When As1 Ca2 Cd2 I2 Sb1 (Fmm2, no. 42) is calculated with PBE0@PBE, the calculated bandgap energy is 2.38 eV.

When Ge1 Si11 (P-4m2, no. 115) (+3.6% (001) biaxial strain, out-of-plane dimension fixed) is calculated with HSEsol, the calculated bandgap energy is 0.81 eV.

When NiAs-type baria (P63/mmc, no. 194) (under biaxial strain of -0.5% in the (0001) plane) is calculated with GW (G₀W₀@PBEsol), the calculated bandgap energy is 3.70 eV. Experiment gives unstrained BaO (Fm-3m) a band gap of 4.2 eV (single crystal).

We ran rev-vdW-DF2 on C1 Ge1 Pb2 (P3m1, no. 156) (at 4 GPa) and found that its calculated bandgap energy is 0.00 eV.

When indium(II) sulfide (I4/mcm, no. 140) (ε_[001] = +0.75%, uniaxial) is calculated with HSE06@PBE, the calculated bandgap energy is 0.81 eV. Experimentally, unstrained InS (orthorhombic, Pnnm) has a band gap of 1.9 eV.

We ran rSCAN on RbAgO (I4/mmm) (-1% biaxial strain in the (001) plane) and found that its calculated bandgap energy is 1.87 eV.

We ran GW (G₀W₀@LDA) on cubic SrTiO3 (Pm-3m) (-3% uniaxial strain along [001]) and found that its calculated bandgap energy is 3.36 eV. As measured, unstrained SrTiO3 (cubic perovskite, Pm-3m) has a band gap of 3.2 eV.

When t-elemental selenium is calculated with DFT-HSE06, the calculated bandgap energy is 1.07 eV. In experiments on it, the band gap is 1.74 eV (hexagonal, 300 K).

When Sb1 Se4 Ta1 (P-6m2, no. 187) is calculated with rev-vdW-DF2, the calculated bandgap energy is 0.00 eV.

When lanthanum copper oxysulfide (P4/nmm, no. 129) is calculated with DFT-HSE06, the calculated bandgap energy is 2.90 eV. In the lab, it shows a band gap of 3.1 eV.

When Mo2 Se1 Te7 W2 (P3m1, no. 156) (-3% (0001) biaxial strain, out-of-plane dimension fixed) is calculated with HSE06@PBE, the calculated bandgap energy is 0.88 eV.

We ran HSEsol on a 2D sheet of Ge1 Sb2 Se4 and found that its calculated bandgap energy is 0.27 eV.